Simulation summary

Compound  Space group  Case  Method  Result  experimental value
Zr3Hf2YN6  C2/m  -  HSE06 hybrid DFT  density of electronic states g(E) within roughly 0.4 eV on either side of the Fermi level 0.258 states/eV per atom  -
α-FeBiO3  -  Rh replacing Bi (Rh_Bi), on 1 of 8 sublattice sites  mBEEF  net spin magnetic moment per cell 0.000 μ_B; largest local magnetic moment (spin contribution) 3.980 μ_B  -
GaIn2As3  Pm  neutral In on the Ga site (In_Ga) (site 1 of 2), 24-atom supercell, elemental reference states  DFT (PBEsol)  defect formation enthalpy ΔHf 0.22 eV  -
zincblende BeS  F-43m  Sn replacing S (Sn_S), on 1 of 16 sublattice sites  rSCAN  net spin magnetic moment per cell 2 μ_B; largest local magnetic moment (spin contribution) 0.603 μ_B  -
Ru5Rh  -  (100) film, about 12 Å thick ({10-11} on the underlying hexagonal axes), with Ni for the outermost Ru  DFT (PBEsol)  average distance from each atom to its closest neighbor 2.553 Å; thickness d from the bottommost to the topmost atom 10.23 Å; nearest-neighbour separation between a substitutional atom and the host film 2.484 Å  -
Ta5C2N3  P-6m2  neutral missing Ta atom (v_Ta) (next to 3 C and 3 N), 40-atom supercell, elemental reference states  DFT (PBEsol)  defect formation enthalpy ΔHf 4.16 eV  -
Al4CoIr2La  R-3m  neutral missing Al atom (v_Al) (13-fold site), simulation box of 32 atoms  vdW-DF  density of electronic states g(E) within roughly 0.4 eV on either side of the Fermi level 0.534 states/eV per atom  -
Zr2HfB6  P6/mmm  -  DFT (PBEsol)  density of electronic states g(E) within roughly 0.4 eV on either side of the Fermi level 0.096 states/eV per atom  -
Al3Cr  I4/mmm  -  r²SCAN+rVV10  density of electronic states g(E) within roughly 0.4 eV on either side of the Fermi level 0.284 states/eV per atom; largest local magnetic moment (spin contribution) 2.837 μ_B  -
Ir2LaSi2  Fmmm  -  BLYP  calculated bandgap 0.00 eV  Ir2LaSi2 (P4/nmm): band gap 0 eV (a metal, no gap)
Sr7Ba2  -  film, in (10-11) orientation,, roughly 10 Å in thickness, a {811} face of the cubic parent, outermost strontium substituted with yttrium  optB88-vdW  vacuum work function 2.61 eV  -
(001)-oriented InPtSr surface  P2_13  3.5 Å thin film  HISS  density of electronic states g(E) within roughly 0.2 eV on either side of the Fermi level 0.812 states/eV per atom  -